formula  symmetry  system  functional  remark  result  measured
triclinic V$_{11}$Se$_{16}$(100) surface  P$\bar{1}$, no. 2  -  PBEsol  -  surface formation energy 0.38 J/m^2  -
SiC  R3m  -  HSE06  -  computed min. direct gap 4.29 eV  SiC (3C, F-43m): smallest direct gap = 6.0 eV (298 K)
CuCrO4  Pnma  (210) surface  r2SCAN+U+rVV10  -  surface formation energy 0.78 J/m^2  -
orthorhombic Ni$_{2}$GeSi  Pmn2$_{1}$, no. 31  -  a learned potential, at 300 K with vibrations, on a structure that the potential relaxed and DFT didn't  -  mean atomic volume at T = 300 K from a machine-learned force field with lattice vibrations 12.67 Å^3/atom  -
tetragonal MnCaSi  P4/nmm, no. 129  -  r2SCAN+rVV10  -  incompressibility 60 GPa  -
monoclinic Cu$_{4}$BiAg$_{2}$O$_{8}$  P2/m, no. 10  -  r2SCAN  -  G 22 GPa; elastic modulus 60 GPa  -
Sr2BeAs2  P42/mcm  -  r2SCAN+rVV10  -  volume 24.9 Å^3/atom  -
triclinic Ag$_{3}$PdIn$_{2}$S$_{6}$O$_{24}$  P$\bar{1}$, no. 2  -  r2SCANh  the magnetic order is undecided  largest site-resolved magnetic moment 0.65 μB; saturation magnetisation μ_0M_s 0.02 T; energy gain of the FM state over the most stable alternative spin configuration 0.0 meV per magnetic atom  -
monoclinic NbSc$_{2}$CsS$_{4}$  P2/c, no. 13  -  r2SCAN+rVV10  -  volume 21.2 Å^3/atom  -
monoclinic SnBa$_{2}$S$_{4}$  P2$_{1}$/c, no. 14  -  G0W0 with the Bethe-Salpeter equation (from r2SCAN)  -  computed optical energy gap from BSE on top of G0W0 3.25 eV; lowest direct excitonic transition energy from G₀W₀ and the Bethe–Salpeter equation 3.25 eV; computed excitonic binding energy entering the optical bandgap 0.32 eV  -
orthorhombic Th$_{2}$BaN$_{3}$F  Pnma, no. 62  -  r2SCAN+rVV10  -  formation energy -2.15 eV atom⁻¹  -
TlAgCd2Se4  Pmn21  -  r2SCAN+rVV10  -  incompressibility 51 GPa  -
monoclinic Be$_{15}$ZnSe$_{16}$(100) surface  C2/m, no. 12  -  r2SCAN  perhaps lowered by a distortion  surface formation energy 0.12 J/m^2  -
orthorhombic Sn$_{12}$Ge$_{11}$OsO$_{48}$  Cmmm, no. 65  -  B3LYP  -  computed electronic band gap 1.75 eV  -
trigonal WTl$_{2}$O$_{4}$(01$\bar{1}$2) surface  P$\bar{3}$m1, no. 164  -  r2SCAN+rVV10  -  surface formation energy 0.28 J/m^2  -
orthorhombic Au$_{2}$Ba$_{2}$Ge(011) surface  Immm, no. 71  -  r2SCAN  -  electron work function 1.88 eV  -
orthorhombic Ni$_{3}$CsB$_{3}$  Cmcm, no. 63  -  r2SCAN  -  net magnetic moment μ 0.00 μB per atom  -
Au2CrAl  I4/mmm  -  r2SCAN  -  largest site-resolved magnetic moment 3.64 μB; saturation magnetisation μ_0M_s 0.00 T; absolute value of the spin polarization at E$_{F}$ 0.00 %; energy gain of the FM state over the most stable alternative spin configuration -58.8 meV per magnetic atom  -
Li6W2Te3Se4  C2  -  HSE06  -  computed min. direct gap 1.29 eV  -
BiVO4  Pbcn  -  HSE06  -  computed min. direct gap 3.73 eV; computed E$_{g}$ (with SOC) 3.49 eV  -
orthorhombic Zr$_{3}$HfC$_{4}$  Cmmm, no. 65  -  r2SCAN  -  volume 12.9 Å^3/atom  -
triclinic NaKSi$_{2}$O$_{5}$  P$\bar{1}$, no. 2  -  r2SCAN+rVV10  -  formation energy -2.72 eV atom⁻¹  -
tetragonal Zn$_{2}$WTa$_{2}$  I4/mmm, no. 139  -  r2SCAN  -  computed electronic band gap 0.00 eV  -
monoclinic Hf$_{2}$Cs$_{2}$O$_{5}$  C2/m, no. 12  -  r2SCAN+rVV10  -  mass per unit volume 6.50 g/cm3; E$_{hull}$ (compound itself excluded from the hull) 60 meV per atom; cohesive energy E$_{c}$ 6.31 eV atom⁻¹  -
trigonal RhBi$_{3}$La$_{2}$Te$_{9}$  P31m, no. 157  -  r2SCAN+rVV10  -  volume 34.2 Å^3/atom  -
tetragonal MgAs$_{2}$  I4$_{1}$22, no. 98  -  G0W0 with spin-orbit coupling  -  computed electronic band gap 1.70 eV  -
triclinic Si$_{2}$P$_{2}$H$_{7}$  P$\bar{1}$, no. 2  -  r2SCAN  -  ion-clamped dielectric constant (r²SCAN) 3.24  -
tetragonal MgBi$_{2}$O$_{6}$  I4/m, no. 87  -  HSE06  -  computed min. direct gap 2.20 eV  MgBi2O6 (trirutile, P42/mnm): band gap = 1.66 eV (powder, UV-Vis diffuse reflectance)
hexagonal Tl$_{3}$Nb$_{3}$Ta$_{6}$N$_{4}$(0001) surface  P6$_{3}$/mcm, no. 193  -  PBEsol  -  electron work function 4.01 eV  -
orthorhombic AlPtSc  Pnma, no. 62  -  r2SCAN, from the Fermi surface  -  directionally averaged Drude plasma energy 3.74 eV  -
fcc Hg  Fm$\bar{3}$m, no. 225  -  r2SCAN  -  mass per unit volume 12.10 g/cm3; cohesive energy E$_{c}$ 0.45 eV atom⁻¹; DOS at E$_{F}$ 0.315 per eV per atom  Hg (rhombohedral, R-3m): density = 14.26 g/cm³; Hg (solid, R-3m): cohesive energy = 68 kJ/mol
tetragonal Sc$_{2}$YSr$_{2}$O$_{6}$  I4/mmm, no. 139  -  r2SCAN  -  mass per unit volume 4.72 g/cm3; E$_{hull}$ (compound itself excluded from the hull) 107 meV per atom; cohesive energy E$_{c}$ 6.35 eV atom⁻¹; DOS at E$_{F}$ 0.13 per eV per atom  -